Simulation summary

silver niobium oxide (space group #57) by HSE06 → calculated VBM–CBM gap 3.16 eV; vs measured: optical gap = 2.8 eV (roughly, at an unstated temperature, by optical absorption, on a polycrystal)
MgPd15In4 (space group #123) by r²SCAN → calculated VBM–CBM gap 0.00 eV
BaYCuTe3 (space group #63) by HSE06 → calculated VBM–CBM gap 1.16 eV
AlRhO4 (space group I41md) by HSE06 → calculated VBM–CBM gap 0.86 eV
orthorhombic perovskite PrRhO3 by HSE06 (remark: 4f levels left out) → calculated VBM–CBM gap 2.20 eV
La6Cu6O17 (space group #149) by HSE06 → calculated VBM–CBM gap 0.00 eV
NbV4In (space group F-43m) by r²SCAN → calculated VBM–CBM gap 0.00 eV
Ca2ZnMoO6 (space group #146) by r²SCAN → calculated VBM–CBM gap 2.80 eV
O3-potassium chromite by HSE06 → calculated VBM–CBM gap 4.56 eV
K5CoO2Te (space group #123) by HSE06 → calculated VBM–CBM gap 2.23 eV
SrBiF7 (space group P21/m) by HSE06 → calculated VBM–CBM gap 4.25 eV
paraelectric LN by HSE06 → calculated VBM–CBM gap 3.94 eV; vs measured: LiNbO3 (phase not stated): band gap = 4.19 eV (6 K, indirect, optical absorption)